The Fe$_\text{Co}$ defect in CoPS in #29 (1 in every 8 substituted) was studied in DFT (r2SCAN), where its unit cell dimension a equals 5.414 Å, its lattice constant b equals 5.436 Å, its c equals 5.403 Å, its average distance from the impurity site to the 6 nearest atoms equals 2.283 Å and its relative change in volume per atom equals 0.716 %.
Within DFT (r2SCAN), V substituting for Mo (site 2 of 2) in a sheet of Nb2WMo2S10 (1 in 4) is found to have a unit cell dimension a of 3.262 Å, a lattice constant b of 28.25 Å, a z$_{max}$ − z$_{min}$ of the atomic positions of 3.157 Å, an average distance from the impurity site to the 6 nearest atoms of 2.378 Å and a change in the in-plane area per atom of -0.310 %.
The Ti$_\text{Ge}$ defect in GeAs$_2$Te$_4$ in #166 (1 in every 4 substituted) was studied in r2SCAN+rVV10, where its unit cell dimension a equals 4.091 Å, its average distance from the impurity site to the 6 nearest atoms equals 2.838 Å and its relative change in volume per atom equals -0.196 %.
Zr substituting for Sr in tetragonal SrTiO3 in I4/mcm (1 in 8) was studied in DFT (r2SCAN), where its unit cell dimension a equals 5.460 Å, its c equals 7.880 Å, its average distance from the impurity site to the 12 nearest atoms equals 2.594 Å and its relative change in volume per atom equals -1.448 %.
Ge5Si5C2 in P1 was studied in DFT (r2SCAN), where its unit cell dimension a equals 3.641 Å, its lattice constant b equals 6.430 Å and its c equals 9.720 Å.
Vanadium incorporated on the Ti sublattice (next to 12 Co, 2 Ta and 2 Ti) in Ti$_2$TaMoCo$_8$ in #25 (1 in every 4 substituted) was studied in DFT (r2SCAN) (remark: doubtful), where its unit cell dimension a equals 4.724 Å, its lattice constant b equals 4.732 Å, its c equals 6.685 Å, its average distance from the impurity site to the 16 nearest atoms equals 2.797 Å and its relative change in volume per atom equals -0.631 %.
The Pt$_\text{V}$ defect in B2 VRu in #221 (1 in every 16 substituted) was studied in DFT (r2SCAN), where its unit cell dimension a equals 2.996 Å, its average distance from the impurity site to the 8 nearest atoms equals 2.755 Å and its relative change in volume per atom equals 0.983 %.
A (11-20) film of RhCo3Pt (about 8 Å thick) was studied in DFT-PBEsol, where its unit cell dimension a equals 4.526 Å, its lattice constant b equals 10.50 Å, its nearest-neighbor distance averaged over all atoms equals 2.401 Å and its z$_{max}$ − z$_{min}$ of the atomic positions equals 6.751 Å.
Within DFT (r2SCAN), the Co$_\text{Fe}$ defect (site 2 of 4) in TaNb$_2$Fe$_8$Al in #156 (1 in every 24 substituted) is found to have a unit cell dimension a of 4.841 Å, a c of 7.862 Å, an average distance from the impurity site to the 12 nearest atoms of 2.629 Å and a relative change in volume per atom of -0.128 %.
Within DFT (r2SCAN), the Zn$_\text{Al}$ defect (site 3 of 3) in Cu$_4$Al$_3$ in #160 (Zn doping level: 4.76%) is found to have a unit cell dimension a of 2.714 Å, a c of 43.22 Å, an average distance from the impurity site to the 12 nearest atoms of 2.643 Å and a relative change in volume per atom of -0.268 %.
Within DFT (r2SCAN), the C$_\text{B}$ defect in Y$_2$Ir$_4$RhB$_4$ in #69 (C doping level: 8.33%) is found to have a unit cell dimension a of 5.474 Å, a lattice constant b of 9.721 Å, a c of 11.30 Å, an average distance from the impurity site to the 5 nearest atoms of 2.124 Å and a relative change in volume per atom of -0.289 %.
AuAlS$_2$ in #15 was studied in DFT (r2SCAN), where its unit cell dimension a equals 14.51 Å, its lattice constant b equals 3.554 Å, its c equals 6.157 Å and its cell angle beta (conventional cell) equals 107.2 °.
Within DFT-PBEsol, BiCoO3 in Pnma is found to have a unit cell dimension a of 5.436 Å, a lattice constant b of 7.507 Å and a c of 5.288 Å.
AgCu$_7$ in #69 was studied in DFT (r2SCAN), where its unit cell dimension a equals 5.193 Å, its lattice constant b equals 7.227 Å and its c equals 10.41 Å.
The Zr$_\text{Ti}$ defect in LaTi$_2$Zn$_9$ in #166 (Zr doping level: 12.5%) was studied in DFT (r2SCAN), where its unit cell dimension a equals 5.211 Å, its c equals 25.00 Å, its average distance from the impurity site to the 15 nearest atoms equals 3.038 Å and its relative change in volume per atom equals 0.713 %.
Within DFT (r2SCAN), V$_2$WMoSi$_8$ in #10 is found to have a unit cell dimension a of 6.311 Å, a lattice constant b of 3.174 Å and a c of 8.395 Å.
BaSr$_4$Ca$_8$ in #12 was studied in DFT-PBEsol, where its unit cell dimension a equals 12.65 Å, its lattice constant b equals 5.669 Å, its c equals 16.46 Å, its density ρ equals 2.282 g/cm3, its nearest-neighbor distance averaged over all atoms equals 3.923 Å and its cell angle beta (conventional cell) equals 94.47 °.
The Li$_\text{Al}$ defect in D0c Pt$_3$Al (Li doping level: 25%) was studied in DFT (r2SCAN), where its unit cell dimension a equals 5.495 Å, its c equals 7.741 Å, its average distance from the impurity site to the 12 nearest atoms equals 2.748 Å and its relative change in volume per atom equals -0.994 %.
Li substituting for Pd (5-fold site) in LaPd2SbP in Cmme (1 in 12) was studied in DFT (r2SCAN), where its unit cell dimension a equals 6.407 Å, its lattice constant b equals 6.414 Å, its c equals 10.00 Å, its average distance from the impurity site to the 5 nearest atoms equals 2.531 Å and its relative change in volume per atom equals 0.080 %.
ThCd$_2$ in #191 was studied in DFT (r2SCAN), where its unit cell dimension a equals 5.062 Å, its c equals 3.437 Å, its density ρ equals 9.946 g/cm3, its nearest-neighbor distance averaged over all atoms equals 3.079 Å and its shortest nearest-neighbor distance equals 2.923 Å. Measurements on it find a = 5.005, c = 3.514 Å (AlB2 type).
Vanadium incorporated on the S sublattice in GaS in #166 (V doping level: 12.5%) was studied in r2SCAN+D3(BJ), where its unit cell dimension a equals 3.574 Å, its c equals 21.94 Å, its average distance from the impurity site to the 3 nearest atoms equals 2.572 Å and its relative change in volume per atom equals -6.261 %.
Cl substituting for S (next to 6 Ca) in Ca2MgS3 in P-3m1 (1 in 12) was studied in DFT (r2SCAN), where its unit cell dimension a equals 3.902 Å, its c equals 9.590 Å, its average distance from the impurity site to the 6 nearest atoms equals 2.880 Å and its relative change in volume per atom equals -0.550 %.
Within DFT (r2SCAN), LaRuSn$_3$ in #107 is found to have a unit cell dimension a of 4.765 Å and a c of 11.08 Å.
Sb$_6$STe$_8$ in #8 was studied in r2SCAN+D3(BJ), where its unit cell dimension a equals 7.333 Å, its lattice constant b equals 12.71 Å and its c equals 10.57 Å.
Fe substituting for Mn in MnAl12 in Im-3 (1 in 4) was studied in DFT (r2SCAN), where its unit cell dimension a equals 7.411 Å, its average distance from the impurity site to the 12 nearest atoms equals 2.645 Å and its relative change in volume per atom equals -0.142 %.
MgHg2Te3 in Cc was studied in DFT (r2SCAN), where its unit cell dimension a equals 7.999 Å, its lattice constant b equals 13.85 Å and its c equals 8.022 Å.
A thin film exposing the (110) face of TiVCoAl (roughly 8 angstroms thick) was studied in DFT-PBEsol, where its unit cell dimension a equals 4.217 Å, its lattice constant b equals 5.964 Å, its nearest-neighbor distance averaged over all atoms equals 2.454 Å and its z$_{max}$ − z$_{min}$ of the atomic positions equals 6.552 Å.
Within r2SCAN+rVV10, MoO$_3$-II in #11 is found to have a unit cell dimension a of 3.906 Å, a lattice constant b of 3.677 Å, a c of 7.075 Å and a cell angle beta (conventional cell) of 103.6 °. Experimentally, it has a = 3.954, b = 3.687, c = 7.095 Å (on the paper's own axes).
Within r2SCAN+rVV10, CdI2-type ZrTe$_2$ is found to have a unit cell dimension a of 3.990 Å and a c of 6.718 Å. Experiment gives it a = 3.956, c = 6.657 Å.
Sr2BiF2 in I4/mmm was studied in DFT (r2SCAN), where its unit cell dimension a equals 4.068 Å and its c equals 14.39 Å.
The Sc$_\text{In}$ defect in orthorhombic InS (1 in every 16 substituted) was studied in DFT-PBEsol, where its unit cell dimension a equals 4.019 Å, its lattice constant b equals 11.13 Å, its c equals 3.954 Å, its average distance from the impurity site to the 4 nearest atoms equals 2.562 Å and its relative change in volume per atom equals -4.075 %.
Within DFT (r2SCAN), the Na$_\text{Mg}$ defect in MgCd$_2$ZnTe$_4$ in #25 (1 in every 4 substituted) is found to have a unit cell dimension a of 4.534 Å, a lattice constant b of 9.181 Å, a c of 6.424 Å, an average distance from the impurity site to the 4 nearest atoms of 2.961 Å and a relative change in volume per atom of 0.948 %.